DFT results

With PBEsol, we obtain for Cu₅Pt₅InPb (Pmmm) (1/1 SL) an average volume per atom of 14.6 Å^3/atom. Calculations on Pt₄CoNi (P4/mmm) (1/1 SL) with LDA yield an average volume per atom of 13.3 Å^3/atom. Calculations on Ta4VWMn2 (P4/mmm) (1 + 1 superlattice) with r2SCAN yield an average volume per atom of 15.3 Å^3/atom. With r2SCAN, we obtain for HfZrTi2Ge8 (Pmm2) (1 + 1 superlattice) an average volume per atom of 17.0 Å^3/atom. Calculations on Cs₂BiSbS₄ (P3m1) (3/3 SL) with PBEsol yield an average volume per atom of 29.0 Å^3/atom. Calculations on AgCu3Au3In (P-6m2) (3 + 3 superlattice) with PBEsol yield an average volume per atom of 15.5 Å^3/atom. With EAM (force field), we obtain for Pt₂Co (I4/mmm) an average volume per atom of 13.6 Å^3/atom. With PBEsol, we obtain for ordered Ta₀.₅Nb₀.₅N (Pmma) (3/3 SL) an average volume per atom of 10.4 Å^3/atom. With HSE06, we obtain for Rb2ZrI6 (Fm-3m) an average volume per atom of 45.3 Å^3/atom. Calculations on NaLiPbGeCl₆ (R3) with GAM yield an average volume per atom of 28.9 Å^3/atom. With r2SCAN, we obtain for HfZrB (P2/m) (1 + 1 superlattice) an average volume per atom of 16.6 Å^3/atom. Calculations on Ta₈CuAuGa₂ (P42₁2) (2/2 SL) with PBEsol yield an average volume per atom of 16.7 Å^3/atom. With PBEsol, we obtain for Ca2ZnCdP2 (Cm) (1 + 1 superlattice) an average volume per atom of 22.0 Å^3/atom. With MACE-MPA-0 (machine-learned potential), we obtain for Sc2AlGaN4 (Pm) (1 + 1 superlattice) an average volume per atom of 12.8 Å^3/atom. With HSE06, we obtain for Ti₆SnGeN₂ (C2/m) (2/2 SL) an average volume per atom of 13.9 Å^3/atom. Calculations on Na2GeO3 (Cmc21) with PBEsol yield an average volume per atom of 13.8 Å^3/atom. Experimentally, Na2GeO3 (Cmc21) has a volume of 13.83 Å³/atom (diffraction).